First-principles data

| compound | symmetry | case | theory | atomic volume [Å³/atom] | measured |
|---|---|---|---|---|---|
| rock-salt HfC | - | - | DFT-PBEsol | 12.2 | - |
| SnSiC2 | P-4m2 | - | r2SCAN+SOC | 13.0 | - |
| IrSn2 intermetallic | Fm-3m | 3 GPa | DFT-PBEsol | 20.8 | IrSn2 (Fm-3m) at ambient pressure: volume 21.22 Å³/atom (diffraction) |
| L10 PdZn | P4/mmm | +0.8% uniaxial strain along [001] | rVV10 | 14.8 | unstrained PdZn (P4/mmm): volume 14.06 Å³/atom (diffraction) |